{"compound": "Cu2MoO4", "space_group": "I4_1/amd", "method": "r²SCAN+U", "strongest IR peak position [cm-1]": 887, "IR intensity of the strongest mode [km/mol per formula unit]": 2179, "total IR intensity per unit volume [km/mol per Å³]": 35.23, "fraction of the total IR intensity in the strongest line [%]": 60, "highest Γ-point phonon frequency without LO–TO splitting [cm-1]": 937}
{"compound": "FeNi2O6Sb", "space_group": "R3", "method": "r2SCAN meta-GGA", "strongest IR peak position [cm-1]": 419, "IR intensity of the strongest mode [km/mol per formula unit]": 1394, "total IR intensity per unit volume [km/mol per Å³]": 70.09, "fraction of the total IR intensity in the strongest line [%]": 19, "highest Γ-point phonon frequency without LO–TO splitting [cm-1]": 682}
{"compound": "La2MnO6Ti", "space_group": "P2_1/c", "method": "r2SCAN meta-GGA", "remark": "with a line 86% as strong at 203 cm⁻¹", "strongest IR peak position [cm-1]": 348}
{"compound": "MgB4", "space_group": "Pnma", "method": "r²SCAN+D3", "strongest IR peak position [cm-1]": 142, "IR intensity of the strongest mode [km/mol per formula unit]": 400, "total IR intensity per unit volume [km/mol per Å³]": 33.22, "fraction of the total IR intensity in the strongest line [%]": 27, "highest Γ-point phonon frequency without LO–TO splitting [cm-1]": 1149}
{"compound": "PdGeF6", "space_group": "R-3", "method": "r2SCAN meta-GGA", "strongest IR peak position [cm-1]": 578, "IR intensity of the strongest mode [km/mol per formula unit]": 856, "total IR intensity per unit volume [km/mol per Å³]": 22.34, "fraction of the total IR intensity in the strongest line [%]": 38, "highest Γ-point phonon frequency without LO–TO splitting [cm-1]": 639}
{"compound": "Cr2TeO6", "space_group": "P42/mnm", "method": "r2SCAN meta-GGA", "remark": "with a line 83% as strong at 654 cm⁻¹", "strongest IR peak position [cm-1]": 523}
{"compound": "AgZnInSe3", "space_group": "Cm", "method": "r²SCAN+rVV10", "remark": "with a line 81% as strong at 189 cm⁻¹", "strongest IR peak position [cm-1]": 208}
{"compound": "wakefieldite (yttrium orthovanadate)", "method": "r2SCAN meta-GGA", "strongest IR peak position [cm-1]": 793, "IR intensity of the strongest mode [km/mol per formula unit]": 2795, "total IR intensity per unit volume [km/mol per Å³]": 72.95, "fraction of the total IR intensity in the strongest line [%]": 48, "highest Γ-point phonon frequency without LO–TO splitting [cm-1]": 914, "measured": "highest zone-centre phonon 891 cm⁻¹ (powder, FT-Raman)"}